## Mo31VO48 (R3)
r²SCAN+U results
max. atomic moment: 1.70 μB
net magnetization: 0.01 T
magnetic energy difference ΔE = E_other − E_FM (lowest-energy other order): -199 meV per magnetic atom

## CoV3 (Fm-3m)
DFT-r2SCAN results
max. atomic moment: 1.32 μB
net magnetization: 0.19 T
absolute value of the spin polarization at E_F: 25 %
magnetic energy difference ΔE = E_other − E_FM (lowest-energy other order): 12 meV per magnetic atom

## Nb8GaCa7F48 (P-1)
DFT-r2SCAN results
remark: the magnetic order is undecided
max. atomic moment: 0.46 μB
net magnetization: 0.07 T
absolute value of the spin polarization at E_F: 100 %
magnetic energy difference ΔE = E_other − E_FM (lowest-energy other order): 1 meV per magnetic atom

## Bi3In3Pu2 (Pmmm)
DFT-r2SCAN results
max. atomic moment: 5.34 μB
net magnetization: 0.00 T
absolute value of the spin polarization at E_F: 0.00 %
magnetic energy difference ΔE = E_other − E_FM (lowest-energy other order): -69 meV per magnetic atom

## Pd5Co3 (P4/mmm)
r²SCAN+rVV10 results
max. atomic moment: 2.24 μB
net magnetization: 0.85 T
absolute value of the spin polarization at E_F: 62 %
magnetic energy difference ΔE = E_other − E_FM (lowest-energy other order): 20 meV per magnetic atom

## AlCo16Ca3O32 (C2)
r²SCAN+U results
remark: the magnetic order is undecided
max. atomic moment: 1.86 μB
net magnetization: 0.06 T

## Co2O5P (I4_1/amd)
DFT-r2SCAN results
max. atomic moment: 2.68 μB
net magnetization: 0.00 T
absolute value of the spin polarization at E_F: 0.00 %
magnetic energy difference ΔE = E_other − E_FM (lowest-energy other order): -122 meV per magnetic atom

## NbScSi (P4/nmm)
revTPSS results
remark: the magnetic order is undecided
max. atomic moment: 0.04 μB
net magnetization: 0.02 T
absolute value of the spin polarization at E_F: 1 %
magnetic energy difference ΔE = E_other − E_FM (lowest-energy other order): 0.0 meV per magnetic atom

## MoTi15S32 (R-3m)
DFT-r2SCAN results
max. atomic moment: 1.05 μB
net magnetization: 0.00 T
magnetic energy difference ΔE = E_other − E_FM (lowest-energy other order): -7 meV per magnetic atom

## Cu2Sb-type AlMnGe
DFT-r2SCAN results
max. atomic moment: 2.56 μB
net magnetization: 0.62 T
absolute value of the spin polarization at E_F: 46 %
magnetic energy difference ΔE = E_other − E_FM (lowest-energy other order): 25 meV per magnetic atom
experiment: ordered moment 1.4 μB (powder, for Mn, neutron diffraction), saturation magnetisation 0.36 T

## Mn2Ga2Se5 (P-3m1)
r²SCAN+rVV10 results
max. atomic moment: 4.32 μB
net magnetization: 0.00 T
magnetic energy difference ΔE = E_other − E_FM (lowest-energy other order): -46 meV per magnetic atom

## Al7Cu4BiO16 (P2/m)
r²SCAN+U results
max. atomic moment: 0.72 μB
net magnetization: 0.00 T
magnetic energy difference ΔE = E_other − E_FM (lowest-energy other order): -8 meV per magnetic atom

## Al2Zn3Y3 (Cmcm)
DFT-r2SCAN results
remark: the magnetic order is undecided
max. atomic moment: 0.07 μB
net magnetization: 0.03 T
absolute value of the spin polarization at E_F: 35 %

## Nb8Co7Sr16SbO48 (C2/m)
r²SCAN+U results
max. atomic moment: 3.05 μB
net magnetization: 0.02 T
absolute value of the spin polarization at E_F: 100 %
magnetic energy difference ΔE = E_other − E_FM (lowest-energy other order): -20 meV per magnetic atom

## VCaSiO5 (P2_1/c)
DFT-HSE06 results
max. atomic moment: 0.72 μB
net magnetization: 0.00 T
magnetic energy difference ΔE = E_other − E_FM (lowest-energy other order): -1 meV per magnetic atom

## MgSc2 (Cmcm)
DFT-r2SCAN results
remark: the magnetic order is undecided
max. atomic moment: 0.32 μB
net magnetization: 0.17 T
absolute value of the spin polarization at E_F: 9 %
magnetic energy difference ΔE = E_other − E_FM (lowest-energy other order): 2 meV per magnetic atom

## CrNiTe2 (P2_1/c)
r²SCAN+rVV10 results
max. atomic moment: 3.10 μB
net magnetization: 0.00 T
absolute value of the spin polarization at E_F: 0.00 %
magnetic energy difference ΔE = E_other − E_FM (lowest-energy other order): -44 meV per magnetic atom

## W8GaLu7O32 (C2)
r²SCAN+U results
remark: the magnetic order is undecided
max. atomic moment: 0.41 μB
net magnetization: 0.08 T
magnetic energy difference ΔE = E_other − E_FM (lowest-energy other order): -5 meV per magnetic atom

## SnNi3Zn4Mg24O32 (I4/mmm)
r²SCANh results
remark: the magnetic order is undecided
max. atomic moment: 1.65 μB
net magnetization: 0.04 T
magnetic energy difference ΔE = E_other − E_FM (lowest-energy other order): -67 meV per magnetic atom

## Fe5Mn5Si6 (Amm2)
DFT-r2SCAN results
max. atomic moment: 3.24 μB
net magnetization: 1.48 T
absolute value of the spin polarization at E_F: 45 %
magnetic energy difference ΔE = E_other − E_FM (lowest-energy other order): 19 meV per magnetic atom

## Bi13O20 (I23)
r²SCAN+rVV10 results
remark: the magnetic order is undecided
max. atomic moment: 0.19 μB
net magnetization: 0.02 T
magnetic energy difference ΔE = E_other − E_FM (lowest-energy other order): 0.0 meV per magnetic atom

## CuCo3Sc4 (P4/mmm)
r²SCAN+rVV10 results
max. atomic moment: 1.24 μB
net magnetization: 0.12 T
absolute value of the spin polarization at E_F: 17 %
magnetic energy difference ΔE = E_other − E_FM (lowest-energy other order): 6 meV per magnetic atom

## NiNdB5O10 (P2_1/c)
DFT-r2SCAN results
remark: 4f moments left out; the magnetic order is undecided
max. atomic moment: 1.68 μB
net magnetization: 0.15 T
magnetic energy difference ΔE = E_other − E_FM (lowest-energy other order): 0.0 meV per magnetic atom

## La2ZnRhO6 (P21/c)
DFT-r2SCAN results
remark: the magnetic order is undecided
max. atomic moment: 0.52 μB
net magnetization: 0.09 T
magnetic energy difference ΔE = E_other − E_FM (lowest-energy other order): 1 meV per magnetic atom